Computed values

| formula | symmetry | case | theory | result | experiment |
|---|---|---|---|---|---|
| NH4CuSO3 | R-3 | - | r²SCAN+U | calculated density 2.58 g cm⁻³; energy above the convex hull of competing phases 75 meV atom⁻¹ | NH4CuSO3 (hexagonal, R-3m): density = 2.72 g/cm³ (X-ray density) |
| orthorhombic Cd₆Cs₆Te₁₁ | Pbam | - | r²SCAN+rVV10 | calculated density 5.08 g cm⁻³; energy above the convex hull of competing phases 22 meV atom⁻¹; cohesive energy per atom 2.61 eV atom⁻¹ | - |
| rhombohedral Sc₂CO | R3̄m | - | r2SCAN | enthalpy of formation -2.1 eV atom⁻¹ | - |
| RbMo2O4 | P1 | - | r2SCAN | shear modulus 44 GPa; tensile modulus 116 GPa | - |
| Ag3Au2Sb | P-62m | (30-31) surface | r²SCAN+rVV10 | work function Φ 4.4 eV | - |
| BiNbO4 | Pnna | gap: HSE06, wavelength: 365, thickness: 500 | r²SCAN with independent particles and HSE06's gap, at long wavelengths | static refractive index in the independent-particle approximation 2.26; Δn(ω→0) in the IPA 0.028 | - |
| monoclinic Ta₂TeO₈ | P2₁/c | temperature: 300 | Boltzmann equation in the hybrid HSE06 | mean phonon thermal conductivity at room temperature from Boltzmann transport with the HSE06 hybrid functional 12.75 W/m-K; smallest principal value of the lattice thermal conductivity tensor at room temperature (HSE06) 8.20 W/m-K; anisotropy factor κ_lat(max)/κ_lat(min) at room temperature from the BTE with the HSE06 hybrid functional 2.05; average fractional linewidth Γ/ω at room temperature from the HSE06 phonon BTE 1.38 %; proportion of lattice thermal conductivity due to interband phonon tunnelling at room temperature (Boltzmann transport, HSE06) 3.84 % | - |
| hexagonal ZnYGe | P6₃/mmc | (0001) surface | r2SCAN | E_surf 1.5 J/m2 | - |
| CdIn2SiP4 | I-42m | carriers: electrons | full matrix elements in PBEsol, on HSE06's bands | μn computed using full matrix elements 1600 cm²/Vs | - |
| triclinic CuTeCl₅ | P1̄ | - | AMSET without the carriers' screening of phonons (r²SCAN's bands fitted to HSE06's, with spin-orbit coupling) | fraction of electron scattering due to polar phonons in the pure crystal at room temperature 67 %; ratio of the maximum n-type power factor along the best axis to the worst-axis power factor at the same carrier concentration (AMSET, 300 K) 3.8; (S²σ)_max along the best-performing axis (n-type, T = 300 K, AMSET) 1.7 μW/(cm K²); AMSET n-type conductivity at room temperature for n = 10¹⁹ cm⁻³ 1 S/cm; AMSET-calculated mobility at room temperature for an electron concentration of 10¹⁹ cm⁻³ 1 cm²/Vs | - |
| orthorhombic PdPS | Pbcn | - | HSE06+D3 | calculated band gap 1.8 eV | band gap = 1.45 eV |
| trigonal Mn₃CdSeS₃ | P3m1 | - | HSE06 | calculated min. direct gap 2.11 eV | - |
| ScZr5Be2B10 | P2/m | - | r2SCAN | calculated density 5.41 g cm⁻³; energy above the convex hull of competing phases 22 meV atom⁻¹; cohesive energy per atom 6.56 eV atom⁻¹; D(EF) 0.22 per eV per atom | - |
| tetragonal GaZnCsSb₂ | I4̄m2 | - | HSE06 | magnetic moment per atom 0.0 μB per atom | - |
| hexagonal MgAgLuTe₃ | P6₃mc | temperature: 600, bands: hse06, carriers: electrons, doping: 19 | AMSET without the carriers' screening of phonons (r²SCAN's bands fitted to HSE06's, with spin-orbit coupling) | electron mobility at 600 K (AMSET) 13 cm²/Vs; AMSET electron mobility along the second-best axis at 600 K 20 cm²/Vs; fraction of electron scattering due to polar phonons in the pure crystal at 600 K 97 %; electron POP scattering rate at 600 K (undoped crystal) 235.4 per ps; AMSET-calculated mobility at 600 K for an electron concentration of 10¹⁹ cm⁻³ 12 cm²/Vs; AMSET n-type conductivity at 600 K for n = 10¹⁹ cm⁻³ 20 S/cm | - |
| triclinic Th₆Rb₁₂P₂Se₁₇ | P1 | - | r²SCAN+rVV10 | enthalpy of formation -1.7 eV atom⁻¹ | - |
| Mg2Ni9Ga8 | R-3m | - | r2SCAN | line resistivity at 8 nm linewidth and 300 K (square cross-section, r2SCAN) 9.3 μΩ cm | - |
| orthorhombic ZrLiCsS₃ | Cmcm | - | HSEsol | enthalpy of formation -1.7 eV atom⁻¹ | - |
| trigonal Al₁₈ScN₁₇ | P3m1 | - | r2SCAN | calculated density 3.22 g cm⁻³; energy above the convex hull of competing phases 63 meV atom⁻¹; cohesive energy per atom 5.69 eV atom⁻¹; D(EF) 0.03 per eV per atom | - |
| tetragonal AlBaGe₃ | I4mm | - | PBEsol | enthalpy of formation -0.4 eV atom⁻¹ | - |
| trigonal Al₂ZnSe₃ | P3m1 | - | r²SCAN with independent particles and HSE06's gap, at long wavelengths | Δn(ω→0) in the IPA 0.113; static refractive index in the independent-particle approximation 2.58 | - |
| cubic MgLu₂O₄ | Fd3̄m | temperature: 300 | Boltzmann equation in PET-OMat, on a structure that the potential relaxed and DFT didn't | mean phonon thermal conductivity κph at room temperature from the Peierls-Boltzmann equation with a learned interatomic potential 12.47 W/m-K; lattice contribution to the thermal conductivity at room temperature, maximum over all directions (Boltzmann transport, machine-learnt potential) 12.47 W/m-K; Boltzmann-transport lattice thermal conductivity κl along the poorest-conducting direction at room temperature from a machine-learned force field 12.47 W/m-K; ratio of maximum to minimum directional lattice thermal conductivity at room temperature from the Boltzmann transport equation with a machine learning interatomic potential 1.00; mean phonon thermal conductivity κph at room temperature for isotopically pure material (Boltzmann transport, machine-learned force field) 12.50 W/m-K; mean ratio of phonon linewidth to phonon frequency at room temperature from the Boltzmann equation with MLIP force constants 2.01 % | - |
| rhombohedral NbHf₆N₇ | R3̄ | - | r²SCAN with the coupling to phonons | r2SCAN Sommerfeld coefficient 22.35 mJ/(mol K²) | - |
| trigonal Sn₄Ba₂Te₅Se | P3̄m1 | carriers: both | full matrix elements in PBEsol, on HSE06's bands | μn computed using full matrix elements 200 cm²/Vs; hole mobility μh (full matrix elements) 210 cm²/Vs | - |
| tetragonal Be₂GeO₄ | I4̄2d | - | HSE06 | calculated min. direct gap 5.93 eV | - |
| cubic Mg₃Sb₂ | P2₁3 | - | r²SCAN+rVV10 | shear modulus 20 GPa; tensile modulus 53 GPa | Mg3Sb2 (P-3m1): shear modulus = 15.7 GPa (resonant ultrasound spectroscopy), Young's modulus = 41 GPa (approximate value) |
| monoclinic Sn₃AgCa₃ | C2/m | - | r2SCAN | spin polarization of the current (negative for minority spin) 0.00 %; minimum plasma frequency over all directions 1.37 eV; plasma frequency maximized over polarization directions 3.42 eV; ρ × λ 43.5 10⁻¹⁶ Ω m²; minimum ρλ over the transport axes 25.2 10⁻¹⁶ Ω m²; ρ × λ (worst-case axis) 124.5 10⁻¹⁶ Ω m² | - |
| cubic PuK₇B₄₈ | Pm3̄m | wavelength: 555, thickness: 200 | r2SCAN | redness (a*) 0.00; CIE 1976 colour parameter b* -23; chroma in the L*a*b* color space 23; planar-surface αs 54 %; visible light transmission (VLT) at 200 nm film thickness 20 %; width of the photon-energy interval showing hyperbolic behaviour 0.00 eV | - |
| rhombohedral CdTe | R3m | - | evGW0 from r²SCAN | lowest direct quasiparticle bandgap at the evGW₀ level 1.97 eV | CdTe (F-43m): band gap = 1.56 eV (0 K) |
| monoclinic InSe | - | carriers: electrons, per-atom: 0.05 | r2SCAN | r2SCAN-calculated critical temperature for superconductivity at an electron doping level of 0.05 per atom 1.3 K; r2SCAN superconducting transition temperature from anisotropic theory with 0.05 added electrons per atom 1.5 K; λ (r2SCAN, electron doping of 0.05 e/atom) 0.57; logarithmic moment ω_log of the r2SCAN Eliashberg spectral function at a doping level of 0.05 e⁻/atom 6.7 meV | - |
| cubic WTa₇ | Pm3̄ | - | revTPSS | V/N 18 Å³ per atom | - |
| orthorhombic BiSnRb | C222₁ | temperature: 300 | Boltzmann equation in r²SCAN | BTE-calculated mean phonon thermal conductivity κph at room temperature using the r²SCAN functional 0.27 W/m-K; smallest eigenvalue of the κL tensor at room temperature (r2SCAN-BTE) 0.25 W/m-K; κL anisotropy (max/min) at room temperature from the r²SCAN phonon BTE 1.09; mean phonon Γ/ω at room temperature (r2SCAN BTE) 4.53 %; relative coherence contribution to the lattice thermal conductivity at room temperature (BTE, r2SCAN) 14.28 % | - |